DFT results

Crystal  Space group  Case  Theory  Remark  Result  observed
Cs2Ge2Cl3Br3  P-4m2  at 1.5 GPa  PET-OMAD-S (machine-learned potential)  -  V/N 29.1 Å^3/atom  -
2H-WSe2  P6_3/mmc  +1.6% uniaxial strain along [1-100]  MACE-MPA-0+D3(BJ) (machine-learned potential)  -  V/N 20.8 Å^3/atom  unstrained WSe2 (P63/mmc): volume = 20.15 Å³/atom (diffraction)
Sc2GaAlN4  R3m  at 3 GPa  PBE  -  V/N 10.2 Å^3/atom  -
Ag3Sb  Pmm2  -  r2SCAN  -  mean density of states in a window of roughly ±0.2 eV centred on E_F 0.288 states/eV per atom; average v_F 8.865 10⁵ m/s  -
ScGeSbTe4  I-4m2  -1.5% biaxial strain in the (001) plane  PBE  -  mean in-plane stress σ_∥ (positive = tensile) -2.176 GPa  -
cubic BaSi2  -  -  PBEsol  without LO-TO splitting  highest optical phonon frequency at Γ 368 cm-1  BaSi2 (orthorhombic, Pnma): highest zone-centre phonon = 486 cm⁻¹ (film, Raman microscopy)
BaGeO3  R32  -  PBE  -  effective mass of electrons 0.39 m_e  -
CuAlTe2  P3m1  -1% biaxial strain in the (0001) plane  AM05  -  V/N 26.9 Å^3/atom  -
CdZn2O3  P6_3mc  +0.8% uniaxial strain along [0001]  PBEsol  -  lattice parameter a 3.305 Å; c lattice constant 16.63 Å; ρ 6.148 g/cm^3; mean distance to the closest neighbouring atom 1.992 Å; minimum distance from Zn to its nearest neighbors 1.940 Å; longest Zn–X distance (X = first-shell neighbor) 2.006 Å  -
YSc2Al2N5  Cm  -  PBE  -  E_f -1.43 eV atom⁻¹  -
WSe3  P4/ncc  -1% biaxial strain in the (001) plane  r²SCAN+rVV10  -  computed lowest direct bandgap 0.550 eV  -
Cd4Te3Se  P-43m  +3.6% shear strain between [001] and [110]  PBEsol  -  computed lowest direct bandgap 0.418 eV  -
Li2GaAlO4  Pc  +3% biaxial strain in the (001) plane  HSE06@PBE  -  computed lowest direct bandgap 5.670 eV  -
CdZn7S8  P3m1  +1.8% shear strain between [0001] and [1-100]  r2SCAN  -  computed lowest direct bandgap 2.154 eV  -
C15 ScAl2  Fd-3m  -  PBEsol  -  V/N 17.8 Å^3/atom  -
Hg3Zn5S8  Pm  +2% uniaxial strain along [010]  PBE  -  effective mass of electrons 0.13 m_e  -
Nb2W2SSe7  P3m1  -  PBE+D3(BJ)  -  lattice parameter a 3.329 Å; c lattice constant 25.21 Å; ρ 7.811 g/cm^3; mean distance to the closest neighbouring atom 2.543 Å; minimum distance from Se to its nearest neighbors 2.542 Å; longest Se–X distance (X = first-shell neighbor) 2.579 Å  -
GeBi2Te4  -  2D slab, -1% uniaxial strain in its plane, at right angles to a shortest lattice vector  PBEsol  doubtful  ionization potential (IP) 4.66 eV  -
6H-SiC  P63mc  +1.2% biaxial strain in the (11-20) plane  PBEsol  -  elastic strain energy 4.977 meV per atom; mean in-plane stress σ_∥ (positive = tensile) 6.378 GPa  -
Cs2PbSnI6  P4/mmm  -  MACE-MPA-0 (machine-learned potential)  without LO-TO splitting  highest optical phonon frequency at Γ 124 cm-1  -
NbReS4  -  2D slab, +1.2% biaxial strain in its plane  PBEsol  without LO-TO splitting  highest optical phonon frequency at Γ 446 cm-1  -
Li4TiO4  Cmcm  +0.5% uniaxial strain along [001]  PBE  -  elastic strain energy 0.086 meV per atom; uniaxial stress σ (positive in tension) 0.609 GPa  -
GeSi2  Cm  at 6 GPa  HSE06  -  computed lowest direct bandgap 1.073 eV  -
CrBiMoSb3  Pm  +1.2% uniaxial strain along [100]  PBEsol  -  magnetic moment 0.52 μ_B/atom  -
Al4N3As  P3m1  -  r²SCAN+D3(BJ)  doubtful: the cell may not be fully relaxed  V/N 19.2 Å^3/atom  -
Zr3Si3N8  R-3m  on the lattice of Zr3Ge3N8  GLLB-SC  -  effective mass of electrons 0.60 m_e  -
CGeSi14  P-42m  -  PBEsol  -  V/N 18.7 Å^3/atom  -
Nb2CS2  -  sheet, +1% uniaxial strain along a shortest lattice vector  LDA  -  mean density of states in a window of roughly ±0.2 eV centred on E_F 0.275 states/eV per atom; elastic strain energy 1.091 meV per atom; uniaxial stress (tension positive) 2.134 N/m  -
Fe5CuSe6  R-3  +0.5% biaxial strain in the (0001) plane  PBE  -  lattice parameter a 6.634 Å; c lattice constant 15.31 Å; ρ 6.968 g/cm^3; mean distance to the closest neighbouring atom 2.469 Å; minimum distance from Fe to its nearest neighbors 2.411 Å; longest Fe–X distance (X = first-shell neighbor) 2.634 Å  -
Ga2AlP3  P3m1  -  GLLB-SC  -  effective mass of electrons 0.39 m_e  -
CuPt-type InGaAs2  -  +3.6% biaxial strain in the (0001) plane  PBEsol  -  ε_zz (z normal to the (0001) plane) -1.958 %  -
Sc2Ga2SiO8  C2/m  -  PBE  -  computed energy gap 3.26 eV  -